Simulation summary

Ti2PI [P-6m2, #187] by DFT (PBE) => bulk modulus 81 GPa
ZnMgSi2S6 [P1, #1], SL with (m, n) = (1, 1) by DFT (PBEsol) (remark: doubtful) => electron band mass 0.59 m₀
ZrCl4 [P2/c, #13] by vdW-DF-cx (remark: doubtful) => orientationally averaged effective hole mass (harmonic average) 1.892 m₀
BiSbSe3, two-dimensional crystal, bilayer, parallel stacking, Se above subsurface Se by PBE+D4 (remark: doubtful) => ionization energy 5.3 eV
CdI2, two-dimensional crystal, bilayer, parallel stacking, I above subsurface I by MACE-MPA-0+D3(BJ) (machine-learned potential) => interlayer binding energy of the bilayer 0.207 J/m²
D0a Ni3Mo by LDA (VWN) => density of states within about 0.4 eV of the Fermi energy 0.788 states/eV per atom
Al2CuS4, two-dimensional crystal by PBE+D3(BJ) (remark: doubtful) => work function 6.6 eV
ZnMgCd2SeTe3 [Pm, #6], SL with (m, n) = (1, 1) by HSE06@PBE => computed E_gap 1.6 eV
ZrTe2, two-dimensional crystal by PBE+D3(BJ) => density of states within about 0.2 eV of the Fermi energy 0.338 states/eV per atom
TiNbSrBaO6 [P4/mmm, #123], SL with (m, n) = (2, 2) by DFT (PBEsol) => computed E_gap 0.0 eV
anatase (TiO2) by DFT-LDA => mean atomic volume 11 Å³/atom; vs measured: volume 11.35 Å³/atom (298 K, diffraction)
Sb2SSeI2 [Pmn21] by PBE+D3(BJ) => mean atomic volume 30 Å³/atom
Mg6O4SeS [P-3m1], 1 + 1 superlattice by SCAN => density of states within about 0.4 eV of the Fermi energy 0.038 states/eV per atom
NaCl-type CsBr by GW (G0W0@PBE) => computed E_gap 6.9 eV; vs measured: CsBr (Pm-3m): band gap 7.3 eV
ordered CdS0.5Se0.5 [P-4m2, #115] by Stillinger-Weber (force field) => mean atomic volume 26 Å³/atom
LuScPBi [P2/m, #10], SL with (m, n) = (1, 1) by rSCAN => computed E_gap 0.0 eV